1. intermetallic MoNi2Ga in P4/mmm, using the MoNi2Al cell parameters: DFT (PBEsol) resistivity at 300 K 17.8 μΩ cm
2. intermetallic Ti2Ta5W in C2: SevenNet-l3i5 (machine-learned potential) energy of formation 0.00 eV per atom
3. cubic tetranickel nitride: MS-B86bl volume 10.2 Å³ per atom
4. AlC2Ta3 MAX phase, uniaxially strained by +1.5% along [0001]: optB88-vdW density of states within about 0.4 eV of the Fermi level 0.186 states/eV per atom
5. Hf3TiC4 (hafnium titanium carbide) in P4/mmm: HSE06 hybrid DFT calculated band gap 0.00 eV
6. AlB2Ga2P5 in Imm2: HSE06 hybrid DFT energy of formation -0.36 eV per atom
7. intermetallic Mo2Pd5Ir in Amm2: HSE06 hybrid DFT energy of formation -0.07 eV per atom
8. SrZnOTe in P63mc: DFT (PBEsol) energy of formation -1.65 eV per atom
9. intermetallic LuZr3In2 in P-3m1, using the HfZr3In2 cell parameters: HSEsol calculated band gap 0.00 eV
10. BaPdBiO6 (barium palladium bismuth oxide) in P312: SevenNet-0 (machine-learned potential) bulk modulus 78 GPa
11. chromium hexafluoride in R-3, at 4 GPa: vdW-DF3-opt2 (remark: without LO-TO splitting) top optical phonon 707 cm⁻¹
12. Ba3Zn in P4/mmm: AM05 density of states within about 0.4 eV of the Fermi level 1.254 states/eV per atom
13. Er4PSb3 in Cmmm: HSE06 hybrid DFT density of states within about 0.2 eV of the Fermi level 0.121 states/eV per atom, spin polarisation near the Fermi level 2.89 %, largest spin moment on one atom 2.981 μB
14. Al5P3As2 in R3m: rSCAN (remark: doubtful: it includes the strain energy of another functional's geometry) energy of formation -0.71 eV per atom
15. lutetium oxybromide in P4/nmm: r²SCAN+D3(BJ) volume 19.5 Å³ per atom [expt.: volume = 19.73 Å³/atom (293 K, diffraction)]
16. IrPtAl2 in Fm-3m: MACE-MPA-0 (machine-learned potential) (remark: doubtful: the cell is unstable against strain in DFT) elastic constant C11 175.1 GPa, elastic constant C12 241.0 GPa, elastic constant C44 86.89 GPa
17. BeAg2HfTe3Se in P1: PBE0 calculated band gap 2.61 eV
18. NbTaMo4 in P3m1: DFT (PBEsol) resistivity at 300 K 4.8 μΩ cm
19. Ge2S4SbScSe in Cm: PET-OMat-S (machine-learned potential) energy of formation -0.65 eV per atom
20. BeCN2 in I-42d: r2SCAN meta-GGA (remark: without LO-TO splitting) top optical phonon 2197 cm⁻¹
21. Li2BaP2 (lithium barium phosphide) in I4/mmm: DFT (PBEsol) volume 19.2 Å³ per atom
22. Be3ZnS3Se in R3m: PET-MAD-S 1.6+D3(BJ) (machine-learned potential) shear modulus (Hill average) 52.47 GPa, Young's modulus (Hill average) 130.9 GPa, elastic constant C11 159.1 GPa, elastic constant C12 47.11 GPa, elastic constant C13 43.29 GPa, elastic constant C33 194.1 GPa
23. intermetallic TiIr2In in I4/mmm: DFT (PBEsol) elastic constant C13 187.4 GPa, elastic constant C33 344.4 GPa, elastic constant C44 114.5 GPa, Drude plasma energy (along c) 7.887 eV, resistivity times mean free path, ρλ (along c) 5.855 10⁻¹⁶ Ω m², Poisson's ratio (Hill average) 0.311
24. HfSe2Te2Ti in Pm, (100)-plane biaxial strain: +0.5%: PBEsol+DMFT calculated band gap 0.00 eV
25. Sr2Lu2Cu2Se3S3 in Cm: r2SCAN meta-GGA static permittivity 14.6
26. BSi in R3m: HISS calculated band gap 0.00 eV
27. SrAl2C2 (strontium aluminum carbide) in P-3m1: r2SCAN meta-GGA calculated band gap 0.68 eV
28. MgInBr2Cl in P4/mmm, +2% uniaxial strain along [110]: DFT (PBEsol) lowest optical phonon at the zone centre (negative if imaginary) -31.42 cm⁻¹
29. bismuth disulfide in P2_1: r²SCAN+D3(BJ) volume 24.0 Å³ per atom
30. intermetallic Au3Cu2Ag in C2/m: EAM (force field) elastic Debye temperature 213.7 K
31. intermetallic Ti2PdAu in Fm-3m: WC volume 16.1 Å³ per atom
32. Ag2InAlS2Se2 in P1: DFT (PBEsol) volume 23.8 Å³ per atom